First-principles data

Crystal & Space group & Case & Functional & Remark & Average volume per atom [Å³ per atom] & experimental value \\
\hline
In2Se5 & Cc & -2% strain applied along the [100] axis & rev-vdW-DF2 & - & 27 & - \\
Zr3ScS4 & Pm-3m & - & PBEsol & - & 17 & - \\
NbWGe2Si2 & C2/m & at 10 GPa & r2SCAN & - & 14 & - \\
CuSnO2 & C2/m & (010) biaxial strain, ε = -4.5% & rVV10 & - & 16 & - \\
ZrPt5Ag2 & I4/mmm & - & LDA & - & 16 & - \\
V3Se & I-42m & +4.5% strain applied along the [001] axis & r2SCAN & - & 14 & - \\
Rh4Zn3Sn & I4/mmm & - & LDA & - & 14 & - \\
BaCaRuInO6 & F-43m & - & HSE06 & not the ground state & 13 & - \\
lithium permanganate & Cmcm & - & BLYP & - & 13 & volume = 12.27 Å³/atom (diffraction) \\
MgSnO2 & I4mm & - & r2SCAN+D3(BJ) & - & 17 & - \\
Fe2Co4Si3Ge & Pmm2 & +1% strain applied along the [001] axis & PET-OMat-S (machine-learned potential) & - & 12 & - \\
Li2Ge2Se3 & C2/m & - & PBEsol & - & 23 & - \\
La4Au3Li & Pmm2 & - & PBEsol & - & 27 & - \\
BaCaAg2Te2F2 & P4mm & - & PBEsol & - & 22 & - \\
Cd3S2Se & P63mc & at a pressure of 2 GPa & PBEsol & - & 25 & - \\
WTi2Ge2Si4 & C2/m & - & PET-MAD-S 1.6 (machine-learned potential) & - & 14 & - \\